Calculated properties

HSE06 run on YVO4 (I41/amd) finished: computed bandgap = 4.50 eV [lab value: optical gap 3.7 eV (powder, 295 K, inflection point of the photoluminescence excitation edge)]
HSE06 run on Cu2ZnTiS4 (I-4) finished: computed bandgap = 1.81 eV
r²SCAN+rVV10 run on Tm2Te3 (Fddd) (remark: 4f levels left out) finished: computed bandgap = 0.81 eV
r²SCAN+U run on Li2MgCo3O8 (C2/m) finished: computed bandgap = 1.56 eV